C13H12N2O2 (P-1, triclinic), under an applied pressure of 2 GPa by HSE06+D3(BJ) → calculated band gap 3.5 eV
In2ZnTe2 (P2_1/m, monoclinic) by DFT-r2SCAN → calculated band gap 0.0 eV
C7H7NO2S4 (P2_1/c, monoclinic), under an applied pressure of 3 GPa by DD-RSH-CAM → calculated band gap 3.0 eV
calcium thioaluminate (I422, tetragonal), -0.8% axial strain in the [100] direction by DFT-HSE06 → calculated band gap 4.5 eV [experimental value: CaAl2S4 (Fddd): optical gap 4.83 eV (at 13 K, by optical absorption, on a single crystal)]
Ba2Sc2O5 (P2_1/c, monoclinic) by DFT-PBEsol → calculated band gap 3.4 eV
C6H2Br2N2O (P2_12_12_1, orthorhombic), under an applied pressure of 2 GPa by HSE06+D3(BJ) → calculated band gap 2.6 eV
ScAl2BN4 (P2/m), on the lattice of GaAl2BN4 by MS0 → calculated band gap 1.9 eV
C2H6Cd (P2_1/c, monoclinic) by HSE06+D3(BJ) → calculated band gap 4.8 eV
Cs2KSnOF5 (I4mm, tetragonal), -2.4% strain along [110], no Poisson relaxation by DFT-HSE06 → calculated band gap 4.8 eV
MgZrN2 (P3m1, trigonal) by DFT-HSE06 → calculated band gap 3.3 eV
CdSn3Zn2O6 (Cmm2), on the lattice of MgSn3Zn2O6 by HSE06+D3(BJ) → calculated band gap 0.3 eV
Co4AuSn5 (P4/mmm, tetragonal) by DFT-r2SCAN → calculated band gap 0.0 eV
chlorogermane (Cmc2_1, orthorhombic), under biaxial strain of -2% in the (001) plane by DFT (LDA) → calculated band gap 4.4 eV
Ba3Sn2O7 (Cmmm, orthorhombic), under biaxial strain of -0.8% in the (100) plane by DFT-PBEsol → calculated band gap 1.9 eV
LiBiO2 (P2_1/m, monoclinic) by r2SCAN+D3(BJ) → calculated band gap 2.8 eV
PdAgCuS4 (Imma) by WC → calculated band gap 0.0 eV
CaNb2Se6 (C2/m) by DFT-r2SCAN → calculated band gap 0.7 eV
BaMg2Hg3O6 (C2/m, monoclinic) by DFT-HSE06 → calculated band gap 3.4 eV
Pb4CdS2Se3 (R3m, rhombohedral) by GW (G0W0@r2SCAN) → calculated band gap 0.8 eV
Zr12Al5InN6 (P-62m, hexagonal) by vdW-DF2 → calculated band gap 0.0 eV
barium titanium selenide (P4mm, tetragonal) by SOGGA → calculated band gap 0.0 eV [experimental value: BaTiSe3 (P31c): band gap 0.2 eV (lowest absorption edge in polarised infrared transmission)]
La2S2HF (P-6m2) by rSCAN → calculated band gap 2.4 eV
KSrSb (P6_3/mmc, hexagonal) by SCAN+rVV10 → calculated band gap 0.9 eV
ordered Cd0.5Zn0.5Se (P3m1, trigonal) by PBEsol+D3(BJ) → calculated band gap 0.6 eV [experimental value: Cd0.5Zn0.5Se (alloy, F-43m): band gap 2.1 eV (experimental value quoted from Adachi's 2009 compilation)]